Calculated properties

Formula	Space group	System	Functional	Remark	Result	experiment
Ca2RuSbO6	C2/m	-	DFT (PBEsol)	-	mean atomic volume 11.9 A^3/atom	-
C2Cl2FNS	P2_12_12_1	+1.2% (001) biaxial strain	r2SCAN+D3(BJ)	-	mean atomic volume 20.0 A^3/atom	unstrained C2Cl2FNS (P212121): volume 20.56 Å³/atom (193 K, diffraction)
SrMnIrAs2	F222	-0.8% [001] uniaxial strain	DFT (PBEsol)	-	lattice parameter a 5.610 Å; lattice constant b 5.613 Å; c lattice constant 12.18 Å; calculated density 8.389 g/cm3; average distance from each atom to its closest neighbor 2.597 Å; smallest first-neighbour distance of iridium 2.435 Å	-
K2CaPbCl6	Fm-3m	-	hybrid DFT (HSE06)	-	electron band mass 0.71 m_e	-
TiSiGe	Fdd2	+2% [100] uniaxial strain	DFT (r2SCAN)	-	lattice parameter a 5.009 Å; lattice constant b 8.595 Å; c lattice constant 8.425 Å; calculated density 5.441 g/cm3; average distance from each atom to its closest neighbor 2.581 Å; smallest first-neighbour distance of silicon 2.580 Å	-
La4NiPdN4	Cmmm	-	DFT-LDA	doubtful: it includes the strain energy of another functional's geometry	formation energy from the elements -1.37 eV per atom	-
Y2Pd12BiP	I4/mmm	-	DFT (PBEsol)	-	formation energy from the elements -0.51 eV per atom	-
CdHg3Zn3Se7	R3m	-	hybrid DFT (HSE06)	-	computed smallest valence-to-conduction band gap at the same k-point 0.664 eV; median energy of optical transitions 5.070 eV	-